Simulation summary

corundum (Al2O3), (0001) surface, 6.5 Å film | HSE06@PBE | calculated E_g^dir 6.873 eV; vs measured: bulk Al2O3 (hR10, R-3c): band gap 8.7 eV (ceramic, >99% purity)
ordered Na0.5Li0.5Ta0.5Nb0.5O3 (space group No. 146) | GGA-PBEsol | calculated width of the largest electronic gap close to E_F 3.211 eV | calculated energy gap between occupied and unoccupied states 3.211 eV
ordered WS0.75Se1.25 (space group No. 156), Bi_Se defect (site 3 of 5), 1 in 15 | r2SCAN+D3(BJ) | lattice constant a 3.248 Å | cell parameter along the c axis 26.02 Å | average bond length at the dopant site (3 nearest neighbors) 2.872 Å | relative variation of the volume per atom 1.407 %
ullmannite (NiSbS), Sb_S[0] defect, 24-atom cell | GGA-PBEsol | density of states N(E) averaged over approximately E_F ± 0.4 eV 0.424 states/eV per atom
β-Si3N4 (space group P63/m), neutral N vacancy (site 2 of 2), 28-atom cell | PBE+D3 (remark: doubtful) | total magnetic moment per cell 0.437 Bohr magnetons | maximum site-projected spin moment 0.122 Bohr magnetons
H4MgZnO4 (space group C2/m), Cu substituting for Mg, 1 in 4 | HSE (remark: doubtful) | calculated width of the largest electronic gap close to E_F 4.170 eV
TiMoN2 (space group P-3m1), (10-10) surface, 7.4 Å film | vdW-DF-cx | vacuum work function 4.1 eV
B20 CoSi (space group P213), (001) surface, 8.9 Å film | SCAN (remark: doubtful: it includes the strain energy of another functional's geometry) | surface energy σ 2.2 J/m²
BN, Si_B defect in a sheet, 6.25% Si | DFT-LDA | ionization potential (IP) 4.6 eV
AuInSn (space group C2/m), (110) surface, 10.7 Å film | DFT-LDA | density of states N(E) averaged over approximately E_F ± 0.2 eV 0.470 states/eV per atom
In5P3Bi2 (space group No. 119), Si_In defect (site 3 of 3), 20% Si | TPSS | density of states N(E) averaged over approximately E_F ± 0.4 eV 0.129 states/eV per atom
2H-MoTe2 (space group P63/mmc), sheet, 1 layer | rev-vdW-DF2 | energy of cleavage 0.4 J/m²
Ga3As2P (space group I-4m2), Ge substituting for As, 1 in 10 | r²SCAN | lattice constant a 3.962 Å | cell parameter along the c axis 16.75 Å | average bond length at the dopant site (4 nearest neighbors) 2.409 Å | relative variation of the volume per atom 0.130 %
NiCuSi(110) slab (space group No. 216), 9.5 Å film | GGA-PBEsol | density of states N(E) averaged over approximately E_F ± 0.2 eV 0.473 states/eV per atom
ordered Al0.5Ga0.5Te0.5Se0.5 (space group No. 156) | DFT-LDA | average volume per atom 26 Å³/atom
VNbO4 (space group I41md), (110) surface, 4.7 Å film | PBE+U | maximum site-projected spin moment 1.800 Bohr magnetons
In2Al2As2SbP (space group Pm) | GGA-PBE | ρ 4.476 g/cm3 | ⟨d_NN⟩ 2.524 Å | lattice constant a 6.012 Å | unit-cell parameter b 4.251 Å | cell parameter along the c axis 8.510 Å | lattice angle β of the conventional cell 90.31 deg
Pb5SnSe6(010) slab (space group No. 12), 12.9 Å film | GGA-PBEsol | conduction band minimum below the vacuum level 3.8 eV
YAl2Sc4N7 (space group No. 12) | GGA-PBEsol | electron effective mass 0.28 m_0
MnFe6Co (space group No. 123), Cu_Co defect, 1 in 4 | PET-OMat-S (machine-learned potential) | substitutional energy 0.7 eV
HfTa3C4 (space group No. 166), Hf_Ta[0] defect (site 1 of 2), 32-atom cell | GGA-PBE | average outward displacement of the defect's nearest neighbors 0.033 Å | largest displacement magnitude among host-lattice atoms 0.035 Å
HfMnGe (space group P-62m), (10-10) surface, 11.3 Å film | r²SCAN | magnetic moment per atom 0.9 μB/atom
BaPbZr2O6 (space group No. 123) | revPBE (remark: doubtful) | hole effective mass m_h* harmonically averaged over directions 1.727 m_0
CdSiAs2(11-20) slab (space group No. 160), 4.1 Å film | GGA-PBEsol | conduction band minimum below the vacuum level 4.4 eV; vs measured: CdSiAs2 (chalcopyrite, I-42d): electron affinity 3.85 eV
rock-salt CaS (space group Fm-3m), (001) surface, 5.6 Å film | PW91 | ionization potential (IP) 5.0 eV
NiMn (space group R-3m) | r²SCAN (remark: doubtful) | density of states N(E) averaged over approximately E_F ± 0.2 eV 1.535 states/eV per atom | average band velocity magnitude at E_F 2.967 10⁵ m/s
BaLu2Zr(11-20) slab (space group No. 187), 3.5 Å film | GGA-PBE (remark: doubtful: it includes the strain energy of another functional's geometry) | surface energy σ 1.0 J/m²
beta-H2CdO2, under +1% of biaxial strain in the (0001) plane (on the ordered crystal's own axes) | rev-vdW-DF2 | calculated width of the largest electronic gap close to E_F 1.565 eV | calculated energy gap between occupied and unoccupied states 1.565 eV; vs measured: H2CdO2 (P-3m1): band gap 4.45 eV (nanostructure, 40 nm, optical absorption)
ordered GaSe0.5S0.5 (space group No. 8), two-dimensional crystal, 1 layer | PBE+D3(BJ) | electron effective mass 0.23 m_0
PtNiCu2 (space group Pmm2), (110) surface, 4.2 Å film | MACE-MPA-0 (machine-learned potential) | surface energy σ 1.4 J/m²
In4AsPN2 (space group P-42m) | r2SCAN+rVV10 | G_VRH 34.69 GPa | isotropic Young's modulus in the Voigt–Reuss–Hill (VRH) scheme 92.49 GPa | E_mix (ref. In4AsP3 and In4AsN3, both P-43m) 61.57 meV/atom | ν (Hill average) 0.333 | Vickers hardness (empirical model) 5.237 GPa | longitudinal acoustic velocity (polycrystalline average) 4.818 km/s
ordered Sn0.5Ge0.5 (space group No. 156), Mn_Sn defect (site 3 of 4), 1 in 16 | r²SCAN | lattice constant a 4.272 Å | cell parameter along the c axis 14.41 Å | average bond length at the dopant site (4 nearest neighbors) 2.552 Å | relative variation of the volume per atom -1.509 %